Relaxed structures from a DFT study of interstitial Pd in GeO2 (P42/mnm)

They can include metastable forms and reference structures, such as a clean host or a free molecule. Learned potentials proposed many of the starting structures, and made any amorphous part.

A periodic cell (Ge78O156Pd, charge +2), relaxed in r2SCAN with forces of up to 0.11 eV/Å left:
235
Lattice="0 13.235 2.8701 -13.235 0 2.8701 8.8233 4.4117 11.4803" pbc="T T T"
O -0.876 0.842 1.422
O -5.257 0.872 1.43
Ge -2.228 2.238 1.433
O -0.888 5.293 1.443
O 1.38 1.363 2.819
O -7.362 1.427 2.87
O -3.058 1.354 2.863
O -5.723 3.1 2.871
O -1.338 3.066 2.859
Ge -4.395 4.43 2.871
Ge -0.019 4.444 2.885
Ge -8.78 4.455 2.872
O -7.452 5.77 2.869
O -3.071 5.764 2.871
O 1.342 5.771 2.878
O -5.752 7.471 2.869
O -1.371 7.465 2.871
Ge -4.428 8.805 2.869
Ge -0.043 8.78 2.869
O -3.1 10.135 2.87
O 0.847 12.344 4.235
O -9.523 1.005 4.336
Ge -2.202 2.213 4.302
Ge 2.196 2.213 4.317
Ge -6.555 2.267 4.338
Ge -11.008 2.389 4.345
O -12.382 3.638 4.316
O -7.942 3.57 4.314
O -3.537 3.562 4.305
O 0.848 3.553 4.3
O -9.667 5.28 4.312
O -5.253 5.275 4.314
O -0.87 5.274 4.319
Ge -11.029 6.617 4.305
Ge -6.588 6.61 4.312
Ge -2.218 6.612 4.313
Ge 2.207 6.612 4.313
O -7.936 7.942 4.297
O -3.555 7.955 4.31
O 0.848 7.957 4.312
O -9.677 9.596 4.295
O -5.268 9.665 4.318
O -0.881 9.663 4.308
Ge -6.596 10.998 4.308
Ge -2.264 10.971 4.331
O -3.567 12.364 4.311
O -1.341 3.062 5.739
O 3.059 3.069 5.742
Ge -4.383 4.42 5.748
Ge 0.001 4.407 5.749
O -7.45 5.761 5.747
O 1.345 5.751 5.744
O -10.164 7.463 5.743
O -1.358 7.465 5.747
Ge -8.783 8.763 5.737
Ge -4.408 8.794 5.75
Ge -0.028 8.793 5.748
O -11.919 10.103 5.743
O -7.481 10.163 5.744
O -10.05 11.596 5.738
O -5.774 11.894 5.744
O -1.336 11.875 5.716
Pd -11.03 13.235 5.741
Ge -4.404 13.243 5.742
Ge 0.007 13.25 5.735
O -10.163 3.121 5.783
O -5.727 3.089 5.766
Ge -8.789 4.444 5.755
O -3.058 5.758 5.753
O -5.745 7.466 5.752
O 3.065 7.464 5.751
O 1.323 10.148 5.761
O -3.079 10.155 5.767
Ge -8.527 13.331 5.779
Ge -6.606 2.21 7.185
O 5.259 3.547 7.176
O -7.953 3.558 7.182
O -3.536 3.551 7.181
O 0.856 3.55 7.182
O -9.665 5.287 7.185
O -5.251 5.269 7.185
O -0.86 5.265 7.185
O 3.549 5.268 7.18
Ge -6.591 6.602 7.194
Ge -2.2 6.609 7.192
Ge 2.2 6.609 7.18
O -7.935 7.939 7.185
O -3.545 7.951 7.187
O 0.848 7.951 7.18
O -9.663 9.585 7.188
O -5.262 9.663 7.178
O -0.866 9.675 7.176
O 3.552 9.681 7.158
Ge -11.006 10.828 7.208
Ge -6.587 10.993 7.182
Ge -2.196 11.035 7.18
Ge 2.214 11.038 7.172
O -7.936 12.376 7.198
O -3.548 12.377 7.169
O 0.87 12.39 7.151
O -5.254 14.109 7.177
O -0.847 14.102 7.157
O -5.753 3.063 8.618
O -1.341 3.061 8.614
O 3.054 3.065 8.617
Ge -8.822 4.413 8.616
Ge -4.403 4.4 8.61
Ge -0.002 4.406 8.617
Ge 4.403 4.409 8.611
O -3.062 5.748 8.624
O -7.462 5.751 8.624
O 1.339 5.751 8.619
O 5.756 5.759 8.615
O -5.745 7.47 8.626
O -1.345 7.468 8.624
O 3.058 7.474 8.61
Ge -8.794 8.779 8.628
Ge -4.394 8.815 8.615
Ge 0 8.823 8.61
Ge 4.394 8.832 8.605
O -7.481 10.167 8.605
O -3.058 10.173 8.611
O 1.345 10.178 8.595
O -10.191 11.882 8.556
O -5.756 11.887 8.605
O -1.339 11.896 8.601
O 3.062 11.898 8.596
Ge -4.404 13.237 8.61
Ge 0.001 13.24 8.602
Ge 4.403 13.246 8.611
Ge -8.812 13.256 8.628
O -7.431 14.59 8.616
O -3.054 14.581 8.603
O 1.341 14.585 8.605
Ge -2.215 6.608 10.048
Ge 2.195 6.612 10.04
Ge 6.587 6.653 10.038
O 0.865 7.971 10.045
O 5.262 7.984 10.042
O -5.276 9.69 10.028
O -0.849 9.695 10.04
O 3.545 9.695 10.033
Ge -6.625 11.037 10.037
Ge -2.201 11.038 10.04
Ge 2.199 11.038 10.028
O -7.98 12.379 10.04
O -3.549 12.379 10.04
O 0.86 12.381 10.035
O 5.251 12.377 10.036
O -9.692 14.1 10.04
O -5.259 14.099 10.045
O -0.857 14.096 10.037
O 3.536 14.095 10.039
Ge -2.202 15.436 10.042
Ge 2.201 15.445 10.048
O -3.543 3.545 10.051
O 0.846 3.544 10.063
O -5.255 5.267 10.051
O -0.871 5.256 10.069
O 3.547 5.269 10.052
Ge -6.609 6.609 10.055
O -7.958 7.956 10.063
O -3.553 7.966 10.063
Ge -4.423 4.39 11.462
Ge -0.007 4.397 11.485
Ge 4.404 4.404 11.479
O -3.045 5.765 11.534
O 1.335 5.772 11.505
O 5.774 5.753 11.477
O -5.754 7.48 11.485
O -1.324 7.498 11.459
O 3.079 7.492 11.453
O 7.481 7.484 11.476
Ge -4.44 8.867 11.463
Ge 0.027 8.854 11.472
Ge 4.409 8.853 11.47
O -7.49 10.176 11.465
O -3.065 10.182 11.469
O 1.358 10.181 11.473
O 5.746 10.181 11.469
O -5.773 11.896 11.467
O -1.345 11.895 11.477
O 3.058 11.888 11.468
O 7.45 11.885 11.473
Ge -4.412 13.234 11.475
Ge -0.001 13.239 11.471
Ge 4.383 13.227 11.473
O -7.482 14.583 11.474
O -3.059 14.578 11.479
O 1.341 14.584 11.481
O 5.727 14.558 11.454
O -5.3 5.271 12.892
Ge 2.263 6.676 12.89
Ge -2.229 6.818 12.883
O 0.88 7.983 12.912
O 5.268 7.982 12.902
O -3.572 8.061 12.902
O -5.3 9.708 12.905
O -0.849 9.689 12.908
O 3.556 9.692 12.911
Ge -6.644 11.045 12.897
Ge -2.208 11.034 12.907
Ge 2.219 11.035 12.907
Ge 6.588 11.037 12.909
O -3.57 12.36 12.905
O 0.869 12.372 12.902
O 5.253 12.372 12.907
O -5.282 14.088 12.909
O -0.848 14.093 12.919
O 3.537 14.085 12.916
O 7.942 14.076 12.907
Ge -6.63 15.437 12.906
Ge -2.195 15.433 12.903
Ge 2.201 15.434 12.919
Ge 6.555 15.379 12.882
O 5.254 16.773 12.914
O -0.848 5.302 12.986
O -1.316 7.543 14.347
O -3.071 10.183 14.348
O -1.342 11.875 14.343
Ge -4.446 13.203 14.336
Ge 0.019 13.203 14.335
O -3.072 14.525 14.307
O -5.804 16.291 14.345
Ge 8.527 17.55 14.312
O -3.187 6.051 14.352
Ge -4.453 8.883 14.353
O 1.338 14.581 14.362
O 7.362 16.219 14.351
O -1.379 16.283 14.401
O 3.057 16.293 14.358
Ge -2.228 15.257 15.746
O -3.568 12.367 15.778
O -3.711 16.642 15.755
O 0.876 16.804 15.798

A periodic cell (Ge78O156Pd, charge +4), relaxed in r2SCAN:
235
Lattice="0 13.235 2.8701 -13.235 0 2.8701 8.8233 4.4117 11.4803" pbc="T T T"
O -5.271 0.866 1.43
Ge -2.267 2.28 1.442
O -0.907 5.307 1.448
O -0.906 0.883 1.469
O 1.366 1.384 2.805
O -7.397 1.444 2.867
O -3.076 1.373 2.868
O -5.727 3.096 2.868
O -1.356 3.085 2.865
Ge -4.406 4.44 2.875
Ge -0.042 4.465 2.895
O -3.08 5.769 2.873
O 1.335 5.776 2.874
O -5.742 7.468 2.867
O -1.369 7.459 2.874
Ge -4.417 8.797 2.865
Ge -0.047 8.768 2.872
O -3.095 10.141 2.872
O -1.426 11.793 2.873
O -9.73 0.802 4.157
O 0.903 12.442 4.158
Ge -2.217 2.225 4.31
Ge 2.201 2.216 4.314
Ge -6.556 2.271 4.332
Ge -11.078 2.466 4.346
O -7.946 3.571 4.301
O -3.553 3.564 4.308
O 0.855 3.559 4.288
O -12.425 3.665 4.306
O -9.681 5.265 4.309
O -5.262 5.263 4.321
O -0.873 5.278 4.329
Ge -11.029 6.618 4.305
Ge -6.574 6.603 4.313
Ge -2.221 6.607 4.317
Ge 2.212 6.604 4.312
O -7.915 7.93 4.291
O -3.542 7.955 4.308
O 0.864 7.968 4.31
O -9.633 9.571 4.303
O -5.243 9.649 4.322
O -0.873 9.664 4.305
Ge -6.556 10.956 4.299
Ge -2.262 10.963 4.335
O -3.553 12.371 4.311
O -7.524 1.361 5.694
O -1.344 3.066 5.742
O 3.074 3.058 5.735
Ge -8.779 4.448 5.749
Ge 0.006 4.403 5.748
O -7.449 5.763 5.748
O 1.345 5.752 5.742
O -10.151 7.453 5.742
O -1.356 7.459 5.748
O 3.073 7.459 5.747
Ge -8.743 8.722 5.742
Ge -0.034 8.782 5.748
O -11.902 10.121 5.739
O -7.469 10.153 5.743
O -10.022 11.621 5.738
O -5.782 11.896 5.739
O -1.302 11.881 5.697
Pd -11.029 13.236 5.74
Ge -8.408 13.25 5.737
Ge -4.402 13.247 5.74
O -10.13 3.076 5.755
O -5.746 3.07 5.771
Ge -4.386 4.413 5.755
O -3.064 5.755 5.756
O -5.733 7.458 5.754
Ge -4.387 8.774 5.754
O -3.068 10.159 5.772
O 1.303 10.169 5.751
Ge -0.005 13.286 5.765
O 3.542 9.681 7.146
O 0.878 12.409 7.142
Ge -6.631 2.197 7.18
O 0.862 3.547 7.178
O -7.953 3.555 7.178
O -3.538 3.55 7.188
O 5.29 3.558 7.189
O -9.671 5.267 7.179
O -5.251 5.258 7.19
O -0.857 5.259 7.186
O 3.55 5.259 7.179
Ge -6.576 6.592 7.197
Ge -2.193 6.598 7.191
Ge 2.202 6.607 7.178
O -7.917 7.928 7.195
O -3.529 7.946 7.194
O 0.855 7.958 7.177
O -9.637 9.571 7.175
O -5.241 9.648 7.176
O -0.863 9.676 7.174
Ge -10.98 10.773 7.213
Ge -6.553 10.959 7.184
Ge -2.186 11.037 7.181
Ge 2.203 11.035 7.175
O -7.921 12.358 7.205
O -3.54 12.384 7.161
O -5.277 14.097 7.174
O -0.857 14.116 7.171
O -10.195 11.862 8.54
O -5.745 3.059 8.617
O -1.342 3.059 8.621
O 3.066 3.061 8.614
Ge -8.813 4.41 8.618
Ge -4.4 4.398 8.617
Ge 0.001 4.4 8.609
Ge 4.405 4.412 8.614
O -3.059 5.747 8.632
O 1.335 5.748 8.62
O -7.46 5.75 8.625
O 5.749 5.772 8.62
O -5.736 7.467 8.63
O -1.335 7.46 8.626
O 3.056 7.47 8.609
Ge -8.785 8.769 8.633
Ge -4.378 8.807 8.62
Ge 0 8.824 8.61
Ge 4.379 8.841 8.6
O -7.478 10.163 8.601
O -3.056 10.178 8.611
O 1.336 10.188 8.595
O -5.748 11.876 8.601
O -1.335 11.9 8.6
O 3.06 11.901 8.588
Ge -8.824 13.198 8.627
Ge -4.405 13.236 8.607
Ge -0.001 13.248 8.611
Ge 4.401 13.25 8.604
O -3.066 14.588 8.606
O 1.343 14.589 8.599
O 0.857 3.532 10.05
Ge -2.203 6.612 10.045
Ge 2.186 6.611 10.039
Ge 6.553 6.688 10.037
O 0.863 7.972 10.046
O 5.242 8 10.044
O -5.276 9.687 10.021
O -0.855 9.69 10.043
O 3.53 9.703 10.027
Ge -6.619 11.031 10.036
Ge -2.202 11.041 10.043
Ge 2.194 11.05 10.029
O -7.977 12.373 10.037
O -3.55 12.389 10.041
O 0.858 12.389 10.034
O 5.252 12.39 10.031
O -9.708 14.078 10.008
O -5.289 14.09 10.032
O -0.861 14.101 10.042
O 3.539 14.097 10.033
Ge -2.205 15.437 10.044
Ge 2.206 15.446 10.046
O -3.526 3.569 10.083
O -0.877 5.239 10.078
O -5.257 5.275 10.055
O 3.539 5.264 10.059
Ge -6.615 6.617 10.055
O -7.958 7.961 10.069
O -3.541 7.966 10.074
O 3.069 7.489 11.449
Ge -4.41 4.45 11.464
Ge 0.005 4.363 11.456
Ge 4.401 4.401 11.481
Ge 8.408 4.399 11.483
O 1.302 5.768 11.523
O 5.782 5.752 11.482
O -5.756 7.486 11.49
O -1.302 7.48 11.469
O 7.469 7.495 11.478
Ge -4.449 8.88 11.458
Ge 0.034 8.866 11.472
Ge 4.388 8.874 11.466
O -7.498 10.181 11.461
O -3.072 10.189 11.473
O 1.357 10.188 11.472
O 5.735 10.19 11.467
O -5.774 11.899 11.466
O -1.344 11.896 11.477
O 3.065 11.893 11.464
O 7.45 11.886 11.473
Ge -4.421 13.239 11.472
Ge -0.005 13.245 11.472
Ge 4.386 13.235 11.466
O -7.49 14.59 11.475
O -3.073 14.591 11.485
O 1.345 14.582 11.478
O 5.747 14.578 11.45
O -3.04 5.786 11.551
O -5.313 5.29 12.886
Ge 2.263 6.688 12.886
Ge -2.254 6.876 12.877
O 0.873 7.985 12.916
O 5.244 7.999 12.898
O -3.597 8.077 12.915
O -5.318 9.72 12.895
O -0.864 9.681 12.91
O 3.543 9.693 12.913
Ge -2.212 11.044 12.907
Ge 2.223 11.041 12.903
Ge 6.576 11.045 12.908
Ge -6.658 11.058 12.894
O -3.563 12.382 12.911
O 0.875 12.37 12.891
O 5.263 12.385 12.9
O -5.282 14.094 12.913
O -0.854 14.089 12.931
O 3.553 14.084 12.912
O 7.947 14.078 12.919
Ge -2.199 15.432 12.906
Ge 2.216 15.423 12.91
Ge 6.556 15.377 12.889
Ge -6.604 15.452 12.912
O 5.276 16.786 12.917
O -0.903 5.207 13.062
Ge -4.492 8.926 14.347
Ge 0.048 8.88 14.348
O -3.084 10.195 14.348
O 1.371 10.189 14.347
O -1.334 11.872 14.345
Ge -4.455 13.201 14.341
Ge 0.044 13.182 14.324
O -3.103 14.572 14.335
O -3.212 6.028 14.352
O -1.332 7.528 14.351
O 1.357 14.563 14.355
O -5.71 16.287 14.398
O -1.365 16.265 14.415
O 3.076 16.274 14.353
Ge -2.154 15.182 15.744
O -3.553 12.384 15.781
O 0.906 16.765 15.752
O -3.505 16.846 15.934

A periodic cell (Ge78O156Pd), relaxed in r2SCAN:
235
Lattice="0 13.235 2.8701 -13.235 0 2.8701 8.8233 4.4117 11.4803" pbc="T T T"
O -0.888 0.828 1.448
O -5.25 0.867 1.427
Ge -2.204 2.219 1.433
O -0.885 5.299 1.428
O -7.398 1.351 2.851
O -3.064 1.358 2.869
O -5.744 3.085 2.869
O -1.341 3.073 2.869
Ge -4.404 4.421 2.867
Ge -0.038 4.464 2.892
O -7.465 5.763 2.87
O -3.069 5.769 2.866
O 1.34 5.78 2.876
O -1.36 7.485 2.871
Ge -0.015 8.817 2.871
O -3.073 10.158 2.87
O 1.281 1.394 2.95
Pd -11.279 0.378 3.547
O -9.395 0.931 4.342
Ge -6.596 2.221 4.312
Ge -2.204 2.208 4.306
Ge 2.193 2.196 4.332
Ge -11.097 2.448 4.34
O -7.957 3.555 4.309
O -3.541 3.565 4.301
O 0.853 3.585 4.311
O -12.422 3.662 4.315
O -9.679 5.276 4.31
O -5.261 5.28 4.303
O -0.877 5.292 4.322
Ge -11.031 6.632 4.305
Ge -6.604 6.619 4.305
Ge -2.222 6.628 4.303
Ge 2.208 6.624 4.31
O -7.955 7.954 4.3
O -3.559 7.961 4.3
O 0.849 7.959 4.308
O -9.675 9.663 4.302
O -5.268 9.673 4.304
O -0.863 9.677 4.317
Ge -6.601 11.017 4.303
Ge -2.224 11.007 4.324
O -3.554 12.371 4.301
O 0.689 12.059 4.49
O -5.744 3.084 5.741
O -1.343 3.068 5.741
O 3.061 3.066 5.743
Ge -8.803 4.431 5.745
Ge -4.401 4.418 5.736
Ge 0.003 4.415 5.747
O -7.463 5.761 5.739
O -3.067 5.764 5.74
O 1.346 5.765 5.743
O -10.166 7.479 5.742
O -5.754 7.474 5.742
O -1.357 7.48 5.74
O 3.068 7.477 5.748
Ge -8.804 8.81 5.735
Ge -4.411 8.81 5.738
O -11.885 10.134 5.734
O -7.459 10.152 5.734
O -3.08 10.151 5.749
O -10.117 11.786 5.75
O -5.744 11.88 5.733
Ge -8.686 13.239 5.74
Ge -4.403 13.237 5.74
O -10.179 3.101 5.77
Ge -0.007 8.806 5.754
O 1.414 10.05 5.802
O -1.421 11.899 5.77
Ge -0.023 13.204 5.772
Ge -6.599 2.213 7.177
Ge -2.203 2.208 7.175
O -7.964 3.553 7.174
O -3.546 3.557 7.172
O 0.861 3.559 7.182
O 5.265 3.552 7.171
O -9.673 5.283 7.177
O -5.266 5.272 7.172
O -0.856 5.273 7.178
O 3.546 5.267 7.171
Ge -6.609 6.614 7.18
Ge -2.202 6.616 7.173
Ge 2.205 6.617 7.179
O 0.834 7.931 7.191
O -7.952 7.953 7.176
O -3.551 7.957 7.172
O -9.661 9.645 7.182
O -5.261 9.669 7.175
O -0.859 9.685 7.179
O 3.579 9.692 7.18
Ge -11.04 10.905 7.216
Ge -6.587 11.004 7.175
Ge -2.224 11.024 7.187
Ge 2.214 11.027 7.184
O -7.907 12.322 7.176
O -3.568 12.375 7.183
O 0.851 12.358 7.206
O -5.257 14.105 7.172
O -0.88 14.078 7.194
O -5.758 3.069 8.608
O -1.34 3.066 8.61
O 3.062 3.07 8.615
Ge -8.823 4.414 8.609
Ge -4.409 4.409 8.6
Ge 0.003 4.414 8.615
Ge 4.41 4.416 8.605
O -7.472 5.758 8.611
O -3.067 5.758 8.597
O 1.355 5.753 8.615
O 5.733 5.781 8.596
O -5.752 7.474 8.611
O -1.353 7.481 8.607
O 3.068 7.48 8.608
Ge -8.804 8.809 8.621
Ge -4.401 8.815 8.605
Ge 0.001 8.827 8.613
Ge 4.415 8.832 8.61
O -7.462 10.158 8.611
O -3.066 10.171 8.615
O 1.36 10.163 8.616
O -10.174 11.883 8.596
O -5.75 11.886 8.616
O -1.351 11.888 8.615
O 3.065 11.895 8.612
Ge -8.759 13.207 8.624
Ge -4.412 13.243 8.612
Ge -0.004 13.232 8.624
Ge 4.402 13.252 8.611
O -7.406 14.566 8.63
O -3.066 14.594 8.611
O 1.34 14.583 8.634
O -3.548 3.549 10.028
O -5.273 5.264 10.032
O -0.858 5.276 10.041
O 3.559 5.274 10.045
Ge -6.611 6.617 10.046
Ge -2.214 6.619 10.024
Ge 2.21 6.62 10.041
Ge 6.604 6.631 10.031
O -3.551 7.979 10.037
O 0.865 7.97 10.044
O 5.271 7.977 10.042
O -5.275 9.687 10.028
O -0.85 9.694 10.044
O 3.556 9.691 10.043
Ge -6.613 11.029 10.043
Ge -2.199 11.048 10.046
Ge 2.208 11.033 10.044
O -3.545 12.393 10.04
O 5.258 12.388 10.04
O -9.671 14.092 10.037
O 3.545 14.102 10.046
O 0.857 3.558 10.054
O -7.954 7.964 10.051
O -7.96 12.366 10.06
O 0.86 12.376 10.054
O -5.251 14.107 10.053
O -0.858 14.096 10.051
Ge 2.202 15.448 10.056
Ge 8.659 4.386 11.421
O -3.067 5.775 11.446
O -1.328 7.491 11.447
Ge -4.409 4.405 11.452
Ge -0.006 4.426 11.481
Ge 4.417 4.412 11.477
O 1.36 5.767 11.48
O 5.764 5.767 11.477
O -5.745 7.476 11.479
O 3.078 7.488 11.47
O 7.468 7.499 11.465
Ge 0.015 8.84 11.475
Ge 4.417 8.84 11.477
Ge -4.423 8.87 11.455
O -7.477 10.179 11.477
O -3.075 10.223 11.457
O 1.358 10.175 11.482
O 5.746 10.191 11.474
O -5.761 11.9 11.471
O -1.338 11.901 11.484
O 3.064 11.892 11.478
Ge -4.404 13.238 11.479
Ge 0.004 13.24 11.485
Ge 4.398 13.239 11.478
O -7.475 14.586 11.477
O -3.055 14.585 11.482
O 1.346 14.588 11.487
O 5.743 14.572 11.47
O -5.397 5.189 12.846
O -0.837 5.286 12.929
Ge 2.236 6.638 12.902
Ge -2.207 6.71 12.86
O 0.865 7.97 12.912
O 5.277 7.977 12.909
O -3.499 8.155 12.85
O -5.306 9.721 12.895
O -0.85 9.695 12.907
O 3.556 9.69 12.913
Ge -2.206 11.038 12.91
Ge 2.213 11.035 12.914
Ge 6.605 11.046 12.908
Ge -6.634 11.057 12.907
O -3.554 12.38 12.915
O 0.866 12.378 12.917
O 5.261 12.381 12.912
O -5.27 14.095 12.909
O -0.847 14.099 12.919
O 3.547 14.097 12.914
O 7.958 14.096 12.913
Ge -6.621 15.437 12.909
Ge -2.196 15.441 12.914
Ge 2.203 15.447 12.92
Ge 6.594 15.421 12.895
O 5.268 16.786 12.908
O -3.466 6.202 14.033
O -1.344 7.532 14.344
Ge 0.02 8.843 14.348
Ge -4.444 8.874 14.313
O -5.773 11.908 14.345
O -1.341 11.889 14.348
O 3.069 11.89 14.348
Ge -4.416 13.238 14.347
Ge 0.006 13.231 14.349
Ge 4.407 13.237 14.345
O -3.051 14.563 14.339
O -5.769 16.278 14.331
O 3.073 16.296 14.349
O 7.43 16.263 14.346
O -3.074 10.2 14.352
O 1.353 14.58 14.353
O -1.346 16.3 14.356
O -3.597 16.736 15.73
O -3.563 12.376 15.784
Ge -2.209 15.416 15.778
O 0.882 16.785 15.772

A periodic cell (Ge78O156Pd, charge +1, atomic moments summing to 1 μB), relaxed in r2SCAN:
235
Lattice="0 13.235 2.8701 -13.235 0 2.8701 8.8233 4.4117 11.4803" pbc="T T T"
O -0.879 0.819 1.428
O -5.252 0.868 1.428
Ge -2.21 2.223 1.431
O -0.892 5.301 1.438
O 1.362 1.363 2.821
O -7.385 1.386 2.859
O -3.057 1.35 2.864
O -5.733 3.088 2.868
O -1.335 3.065 2.86
Ge -8.783 4.448 2.87
Ge -4.4 4.422 2.868
Ge -0.026 4.462 2.89
O -7.456 5.769 2.87
O -3.072 5.765 2.87
O 1.339 5.79 2.886
O -5.755 7.471 2.868
O -1.37 7.475 2.874
Ge -0.031 8.796 2.871
O -3.096 10.135 2.869
O -9.523 0.961 4.302
Ge -6.579 2.242 4.322
Ge -2.201 2.21 4.3
Ge 2.19 2.203 4.305
Ge -11.042 2.407 4.326
O -7.941 3.569 4.312
O -3.539 3.56 4.302
O 0.848 3.561 4.301
O -12.37 3.698 4.34
O -9.669 5.284 4.312
O -5.259 5.273 4.309
O -0.875 5.28 4.324
Ge -11.029 6.626 4.308
Ge -6.597 6.613 4.311
Ge -2.224 6.618 4.312
Ge 2.208 6.623 4.314
O -7.944 7.949 4.3
O -3.564 7.954 4.308
O 0.845 7.959 4.315
O -9.671 9.635 4.3
O -5.275 9.666 4.313
O -0.876 9.669 4.317
Ge -6.602 11.006 4.303
Ge -2.26 10.974 4.335
O -3.566 12.361 4.306
O 0.728 12.154 4.405
O -1.341 3.063 5.737
O 3.057 3.065 5.732
Ge -8.798 4.437 5.748
Ge -4.394 4.414 5.742
Ge 0.003 4.408 5.749
O -7.458 5.761 5.745
O -3.066 5.757 5.749
O 1.346 5.754 5.743
O -10.164 7.476 5.744
O -5.752 7.466 5.75
O -1.363 7.469 5.747
Ge -8.794 8.787 5.739
Ge -4.418 8.797 5.748
O -11.899 10.111 5.741
O -7.476 10.163 5.742
O -5.764 11.888 5.738
O -1.394 11.88 5.75
Ge -4.406 13.238 5.741
Ge -8.612 13.288 5.744
O -10.163 3.105 5.769
O -5.737 3.079 5.751
O 3.065 7.468 5.754
Ge -0.023 8.794 5.756
O -3.09 10.144 5.764
O 1.367 10.088 5.792
O -10.084 11.695 5.76
Ge -0.012 13.214 5.751
Pd -11.259 13.342 5.971
Ge -6.611 2.209 7.175
O 5.257 3.545 7.17
O -7.959 3.557 7.176
O -3.542 3.55 7.174
O 0.859 3.552 7.18
O -9.67 5.285 7.18
O -5.261 5.267 7.178
O -0.86 5.267 7.183
O 3.549 5.267 7.177
Ge -6.603 6.604 7.191
Ge -2.205 6.609 7.188
Ge 2.201 6.609 7.181
O -7.943 7.945 7.183
O 0.837 7.935 7.189
O -3.553 7.95 7.184
O -9.664 9.61 7.191
O -5.27 9.665 7.179
O -0.868 9.675 7.182
O 3.566 9.681 7.172
Ge -11.028 10.86 7.22
Ge -6.596 11.005 7.178
Ge -2.216 11.024 7.187
Ge 2.215 11.028 7.182
O -7.932 12.367 7.182
O -3.563 12.372 7.177
O 0.862 12.374 7.177
O -5.258 14.106 7.173
O -0.85 14.096 7.167
O -5.759 3.063 8.608
O -1.34 3.06 8.609
O 3.056 3.066 8.611
Ge -8.827 4.41 8.611
Ge -4.407 4.4 8.603
Ge -0.002 4.408 8.616
Ge 4.407 4.409 8.607
O -7.467 5.75 8.621
O 1.345 5.748 8.618
O -3.067 5.75 8.618
O 5.757 5.758 8.613
O -5.75 7.468 8.622
O -1.354 7.47 8.623
O 3.062 7.472 8.611
Ge -8.799 8.791 8.627
Ge -4.403 8.813 8.613
Ge -0.004 8.819 8.614
Ge 4.405 8.827 8.609
O -7.477 10.166 8.607
O -3.066 10.169 8.617
O 1.349 10.166 8.607
O -10.186 11.877 8.579
O -5.759 11.888 8.609
O -1.348 11.892 8.607
O 3.063 11.892 8.604
Ge -8.81 13.24 8.611
Ge -4.411 13.239 8.609
Ge 0 13.233 8.611
Ge 4.401 13.245 8.603
O -7.442 14.584 8.613
O -3.057 14.582 8.603
O 1.339 14.583 8.604
O -3.544 3.541 10.032
O -5.258 5.262 10.044
O 3.556 5.269 10.047
Ge -2.22 6.61 10.049
Ge 2.202 6.612 10.042
Ge 6.605 6.64 10.04
O 0.863 7.967 10.047
O 5.27 7.975 10.043
O -5.28 9.688 10.03
O -0.851 9.693 10.043
O 3.55 9.687 10.039
Ge -6.626 11.036 10.039
Ge -2.201 11.042 10.044
Ge 2.202 11.03 10.034
O -7.978 12.378 10.038
O -3.552 12.383 10.039
O 0.862 12.376 10.042
O 5.251 12.379 10.033
O -9.692 14.094 10.03
O -5.262 14.101 10.044
O -0.855 14.094 10.04
O 3.536 14.094 10.035
Ge -2.202 15.436 10.04
Ge 2.202 15.445 10.042
O 0.849 3.551 10.057
O -0.87 5.265 10.056
Ge -6.608 6.607 10.053
O -7.954 7.955 10.059
O -3.557 7.969 10.055
Ge -4.409 4.383 11.454
Ge -0.014 4.412 11.484
Ge 4.408 4.404 11.477
O -3.054 5.768 11.52
O 1.349 5.766 11.49
O 5.778 5.75 11.476
O -5.748 7.475 11.486
O -1.329 7.495 11.461
O 3.081 7.485 11.461
O 7.483 7.489 11.476
Ge 0.02 8.845 11.476
Ge 4.415 8.841 11.474
Ge -4.434 8.87 11.463
O -7.485 10.176 11.47
O -3.068 10.199 11.464
O 1.357 10.176 11.476
O 5.744 10.184 11.471
O -5.772 11.899 11.468
O -1.342 11.899 11.479
O 3.06 11.886 11.47
O 7.453 11.897 11.473
Ge -4.412 13.235 11.475
Ge 0.004 13.237 11.475
Ge 4.384 13.227 11.47
O -7.483 14.582 11.469
O -3.057 14.576 11.475
O 1.344 14.585 11.477
O 5.728 14.557 11.452
O -5.303 5.244 12.883
Ge 2.248 6.655 12.894
Ge -2.219 6.781 12.893
O 0.882 7.981 12.909
O 5.275 7.974 12.906
O -3.539 8.103 12.88
O -5.302 9.712 12.907
O -0.847 9.695 12.908
O 3.556 9.687 12.911
Ge -6.64 11.048 12.902
Ge -2.205 11.037 12.909
Ge 2.216 11.032 12.908
Ge 6.593 11.042 12.908
O -3.568 12.363 12.904
O 0.869 12.372 12.908
O 5.253 12.374 12.907
O -5.277 14.093 12.908
O -0.842 14.094 12.914
O 3.538 14.087 12.911
O 7.947 14.082 12.907
Ge -6.628 15.436 12.902
Ge -2.194 15.43 12.905
Ge 2.199 15.44 12.915
Ge 6.56 15.382 12.88
O 5.256 16.772 12.91
O -0.841 5.29 12.959
O -3.289 6.255 14.335
O -1.292 7.541 14.349
Ge -4.442 8.88 14.346
O -3.07 10.196 14.349
O -1.342 11.886 14.346
Ge -4.429 13.216 14.338
Ge 0.013 13.216 14.341
Ge 4.393 13.221 14.347
O -3.044 14.515 14.313
O 7.369 16.217 14.345
O -5.806 16.289 14.336
Ge 8.559 17.53 14.304
O 1.345 14.578 14.354
O -1.361 16.287 14.373
O 3.064 16.291 14.351
O -3.674 16.611 15.693
O -3.569 12.368 15.782
Ge -2.218 15.329 15.757
O 0.879 16.789 15.778
